Calculated properties

Compound  Symmetry  Case  Theory  Remark  Result  observed
PbCsBrI<sub>2</sub> perovskite  P4/mmm, No. 123  -  r2SCAN meta-GGA  -  volume 47.9 Å³ per atom  PbCsBrI2 (P21/m): volume = 48.16 Å³/atom (295 K, diffraction)
Mn<sub>7</sub>CuC<sub>2</sub>  P4/mmm, No. 123  -  DFT (PBE)  doubtful: it includes the strain energy of another functional's geometry  energy of formation 0.16 eV per atom  -
Pb<sub>5</sub>C<sub>4</sub>Ge  R3m, No. 160  at 5 GPa  DFT-LDA  -  volume 18.3 Å³ per atom  -
HfGeO<sub>4</sub>  Cmmm, No. 65  -  DFT (PBEsol)  -  hole mass (harmonic mean over directions) 1.650 m_e  -
RbGeBrI<sub>2</sub>  Cm, No. 8  -  r2SCAN meta-GGA  -  theoretical band gap 0.86 eV  -
Pr2O3  P-3m1  +1% uniaxial strain along [0001]  HSE06 hybrid DFT  -  net moment 0.80 μB per atom  -
ScSbSeTe<sub>2</sub>  R3m, No. 160  -  DFT-LDA  -  volume 27.4 Å³ per atom  -
Ga<sub>4</sub>CaO<sub>7</sub>  C2/c, No. 15  -  DFT (PBE)  -  shortest distance from Ca to its first shell of neighbours 2.321 Å; longest distance from Ca to its first shell of neighbours 2.357 Å  -
AuCu3-type ScIn3  Pm-3m  -2.4% uniaxial strain along [111]  DFT-LDA  doubtful  mean Fermi velocity 5.653 10⁵ m/s  -
Au<sub>5</sub>Na  P6/mmm, No. 191  -  r2SCAN meta-GGA  -  energy of formation -0.22 eV per atom  -
ordered Ge<sub>0.25</sub>Si<sub>0.75</sub>O<sub>2</sub>  C2/m, No. 12  -  r2SCAN meta-GGA  -  lattice constant a 8.467 Å; lattice constant b 5.454 Å; lattice constant c 4.244 Å; density 4.827 g/cm³; mean distance to the nearest neighbour 1.774 Å; β of the conventional cell 90.45 °  -
CsCl-type ScMg  -  -  DFT (PBEsol)  -  volume 22.6 Å³ per atom  -